Calculated properties

We ran r2SCAN+rVV10 on BaAuScSe3 in P2_1/m and found that its gap slope with pressure is 3.6 meV/GPa, its calculated gap slope with log volume is -0.18 eV, its calculated least direct gap slope with log volume is -0.18 eV and its hydrostatic bulk modulus is 50.6 GPa. We ran r2SCAN on LaGaOSe2 in Pca2_1 and found that its gap slope with pressure is -83.9 meV/GPa, its calculated gap slope with log volume is 4.66 eV, its calculated least direct gap slope with log volume is 4.66 eV and its hydrostatic bulk modulus is 55.5 GPa. We ran r2SCAN+rVV10 on BaGaBi in P3m1 and found that its gap slope with pressure is -2.4 meV/GPa, its calculated gap slope with log volume is 0.09 eV, its calculated least direct gap slope with log volume is 0.20 eV and its hydrostatic bulk modulus is 36.5 GPa. We ran r2SCAN+U on CaV2O4 in P1 and found that its gap slope with pressure is -15.0 meV/GPa, its calculated gap slope with log volume is 2.29 eV, its calculated least direct gap slope with log volume is 2.31 eV, its log moment slope with log volume is 0.22 and its hydrostatic bulk modulus is 153 GPa. When C7H7CoNO6 in C2/c is calculated with r2SCAN+rVV10, the gap slope with pressure is -131 meV/GPa, the calculated gap slope with log volume is 3.13 eV, the calculated least direct gap slope with log volume is 3.10 eV, the log moment slope with log volume is -0.06 and the hydrostatic bulk modulus is 23.9 GPa. We ran r2SCAN on Ti2Sn3O10 in Cmm2 and found that its gap slope with pressure is 13.5 meV/GPa, its calculated gap slope with log volume is -2.89 eV, its calculated least direct gap slope with log volume is -2.89 eV and its hydrostatic bulk modulus is 214 GPa. When Zr3SiO8 in I-42m is calculated with r2SCAN, the gap slope with pressure is 8.6 meV/GPa, the calculated gap slope with log volume is -1.96 eV, the calculated least direct gap slope with log volume is -3.82 eV and the hydrostatic bulk modulus is 227 GPa. We ran r2SCAN+U on CaNi(SO4)2 in C2/m and found that its gap slope with pressure is 33.6 meV/GPa, its calculated gap slope with log volume is -2.16 eV, its calculated least direct gap slope with log volume is -2.23 eV, its log moment slope with log volume is -0.01 and its hydrostatic bulk modulus is 64.3 GPa. When C10H24CdCl2N4S2 in P-1 is calculated with r2SCAN+rVV10, the gap slope with pressure is 51.6 meV/GPa, the calculated gap slope with log volume is -0.77 eV, the calculated least direct gap slope with log volume is -0.84 eV and the hydrostatic bulk modulus is 14.8 GPa. When Rb2PaF7 in C2/c is calculated with r2SCAN, the gap slope with pressure is 8.3 meV/GPa, the calculated gap slope with log volume is -0.32 eV, the calculated least direct gap slope with log volume is -0.38 eV and the hydrostatic bulk modulus is 38.4 GPa. When ordered Sr0.5Ca0.5SnO3 in Pmn2_1 is calculated with r2SCAN, the gap slope with pressure is 61.9 meV/GPa, the calculated gap slope with log volume is -10.1 eV, the calculated least direct gap slope with log volume is -10.4 eV and the hydrostatic bulk modulus is 163 GPa. We ran r2SCAN+rVV10 on SnS in P2_12_12_1 and found that its gap slope with pressure is -77.2 meV/GPa, its calculated gap slope with log volume is 1.76 eV, its calculated least direct gap slope with log volume is 1.80 eV and its hydrostatic bulk modulus is 22.8 GPa. When SnS (gamma) is measured, the bulk modulus is 86 GPa. When C3H5LiO2 in P2_1/c is calculated with r2SCAN+rVV10, the gap slope with pressure is 24.7 meV/GPa, the calculated gap slope with log volume is -0.34 eV, the calculated least direct gap slope with log volume is -0.34 eV and the hydrostatic bulk modulus is 13.6 GPa. We ran r2SCAN on fresnoite (Ba2TiSi2O8) and found that its gap slope with pressure is 27.6 meV/GPa, its calculated gap slope with log volume is -2.28 eV, its calculated least direct gap slope with log volume is -2.33 eV and its hydrostatic bulk modulus is 82.6 GPa. As measured, it has a bulk modulus of 56.9 GPa (fresnoite, 298 K, adiabatic, constant electric field). We ran r2SCAN on K2HgO2 in I4/mmm and found that its gap slope with pressure is -59.4 meV/GPa, its calculated gap slope with log volume is 1.88 eV, its calculated least direct gap slope with log volume is -1.38 eV and its hydrostatic bulk modulus is 31.6 GPa. When Gd2Sn2O7 in Fd-3m is calculated with r2SCAN, the gap slope with pressure is 41.1 meV/GPa, the calculated gap slope with log volume is -7.59 eV, the calculated least direct gap slope with log volume is -7.59 eV, the log moment slope with log volume is 0.02 and the hydrostatic bulk modulus is 185 GPa. When it is measured, the bulk modulus is 192.8 GPa (powder, ultrasonic resonance). We ran r2SCAN on BaRhSbO6 in P312 and found that its gap slope with pressure is 0.8 meV/GPa, its calculated gap slope with log volume is -0.07 eV, its calculated least direct gap slope with log volume is -0.78 eV, its log moment slope with log volume is 0.12 and its hydrostatic bulk modulus is 86.5 GPa. When YBi(PO4)2 in I-4m2 is calculated with r2SCAN, the gap slope with pressure is 28.4 meV/GPa, the calculated gap slope with log volume is -3.76 eV, the calculated least direct gap slope with log volume is -3.76 eV and the hydrostatic bulk modulus is 133 GPa. When BaAg2SnS4 in I222 is calculated with r2SCAN, the gap slope with pressure is -62.1 meV/GPa, the calculated gap slope with log volume is 2.21 eV, the calculated least direct gap slope with log volume is 2.00 eV and the hydrostatic bulk modulus is 35.5 GPa. When RbBSe3 in P21/c is calculated with r2SCAN+rVV10, the gap slope with pressure is -35.6 meV/GPa, the calculated gap slope with log volume is 0.65 eV, the calculated least direct gap slope with log volume is -0.08 eV and the hydrostatic bulk modulus is 18.3 GPa. When TeO3 in C2/m is calculated with r2SCAN+rVV10, the gap slope with pressure is -10.6 meV/GPa, the calculated gap slope with log volume is 0.37 eV, the calculated least direct gap slope with log volume is 2.56 eV and the hydrostatic bulk modulus is 34.5 GPa. When Ca2YNbO6 in P2_1/c is calculated with r2SCAN, the gap slope with pressure is 12.5 meV/GPa, the calculated gap slope with log volume is -1.89 eV, the calculated least direct gap slope with log volume is -1.74 eV and the hydrostatic bulk modulus is 151 GPa. When SrAu2S4 in I4_1/a is calculated with r2SCAN, the gap slope with pressure is 22.4 meV/GPa, the calculated gap slope with log volume is -1.21 eV, the calculated least direct gap slope with log volume is -2.48 eV and the hydrostatic bulk modulus is 54.0 GPa. When K3Gd(BO3)2 in Pnnm is calculated with r2SCAN, the gap slope with pressure is 79.7 meV/GPa, the calculated gap slope with log volume is -5.15 eV, the calculated least direct gap slope with log volume is -5.15 eV, the log moment slope with log volume is 0.01 and the hydrostatic bulk modulus is 64.7 GPa.